Calculated properties

PBEsol predicts that cubic Zr<sub>4</sub>Co<sub>7</sub>Ge<sub>6</sub> (Im-3m) has a D(E) averaged from about 0.4 eV below to about 0.4 eV above E<sub>F</sub> of 0.558 states/eV per atom.
r2SCAN predicts that the (11-20) surface of Ga2NAs (R3m) (7.2 Å film) has a surface energy γ of 0.25 J/m².
PBEsol predicts that Nb9Pd26Ge (I4/mmm) has a D(E) averaged from about 0.4 eV below to about 0.4 eV above E<sub>F</sub> of 0.495 states/eV per atom.
LDA gives WMoSiGe3 (Amm2) a volume per atom of 14.2 Å3/atom.
PBEsol gives N substituting for C (site 4 of 8) in Ta4MoSi3C8 (P3m1) (1 in 24) an energy of substitution of -1.50 eV.
r²SCAN+rVV10 gives the hexagonal Ti<sub>3</sub>Ir<sub>2</sub>NiGa<sub>3</sub>(10-10) surface (P-62m) (film 18.4 angstroms in thickness) a work function φ of 4.41 eV.
r2SCAN gives the (001) surface of MgB4 (Pnma) (11.1 Å film) a work function φ of 3.64 eV.
HSE06 predicts that Br at the O position (BrO) in lithium niobate-type magnesium titanate (site fraction 1/24) has an energy of substitution of 5.99 eV.
HSE12s+SOC predicts that the tetragonal MgZrSb(001) surface (I4/mmm) (film 22.1 angstroms in thickness) (remark: doubtful) has a work function φ of 3.51 eV.
r²SCAN+rVV10 gives trigonal silicon telluride (P-31m) a volume per atom of 28.3 Å3/atom.
When ZnTe (P63mc) is measured, the band gap is 2.3 eV (nanostructure, micro-photoluminescence of single nanowires at room temperature). r2SCAN predicts that Cr at the Zn position (CrZn) in hexagonal zinc telluride (P6<sub>3</sub>mc) (site fraction 1/18) has a computed largest spacing between adjacent energy levels near the Fermi level of 1.202 eV and a computed occupied-unoccupied gap of 0.000 eV.
HISS predicts that V substituting for Ti in Ti2Pt9In (P4/mmm) (1 in 4) has a D(E) averaged from about 0.4 eV below to about 0.4 eV above E<sub>F</sub> of 0.311 states/eV per atom, a spin polarisation near the Fermi level of -21.52 % and a largest local magnetic moment (spin contribution) of 1.810 μB.